First-principles data

lanthanum palladium silicide LaPdSi in I41md, #109 by MACE-MPA-0 (machine-learned potential) -> frequency of the lowest Γ-point optical mode (negative values denote imaginary frequencies) 63.13 cm-1
Cd3AsClI2 in Pm, #6, lattice parameters set to Cd3SbClI2 values by DFT-r2SCAN -> theoretical direct band gap 1.249 eV
Ba-Cu-In-Sn compound BaCuInSn in R3m, #160 by PET-OMat-S (machine-learned potential) -> V/N 29.7 Å^3/atom
magnesium metasilicate in R32, #155 by rigid-ion Morse (force field) (remark: without LO-TO splitting) -> highest phonon wavenumber at q = 0 (without LO–TO splitting) 914 cm-1 [experimental value: MgSiO3 (R-3): highest zone-centre phonon = 802 cm⁻¹ (powder, 293 K, Raman spectroscopy)]
ordered Mg0.5Zn0.5Se in R3m, #160, biaxially strained by -3.6% in the (0001) plane, cell otherwise fixed by DFT-PBEsol -> strain energy per atom 28.85 meV per atom, half-trace of the in-plane stress tensor (compression negative) -5.374 GPa
ordered Ge0.5Si3.5C in R3m, #160, biaxial ε_∥ = -1%, (0001) plane by GFN1-xTB (tight binding) -> V/N 17.7 Å^3/atom
2H-niobium disulphide by DFT (LDA) -> mean density of states in a window of roughly ±0.2 eV centred on E_F 0.913 states/eV per atom
In3GaP2Sb2 in R3m by DFT-HSE06 -> VRH shear modulus G 31.02 GPa, polycrystalline Young's modulus (Hill) 78.75 GPa, elastic constant C11 103.2 GPa, elastic constant C12 35.15 GPa, elastic constant C13 30.11 GPa, elastic constant C33 115.1 GPa
Au-Al compound Au3Al in P-6m2, #187 by MACE-MPA-0 (machine-learned potential) -> V/N 17.9 Å^3/atom
TiSn3S7Te in P3m1, #156 by PET-OMat-S (machine-learned potential) (remark: doubtful: it includes the strain energy of another functional's geometry) -> formation enthalpy -0.53 eV/atom
In6NP2As3 in P3m1 by DFT-PBEsol -> V/N 25.0 Å^3/atom
Cd3Zn2SSe4 in Imm2, #44 by DFT-HSE06 (remark: without LO-TO splitting) -> highest phonon wavenumber at q = 0 (without LO–TO splitting) 283 cm-1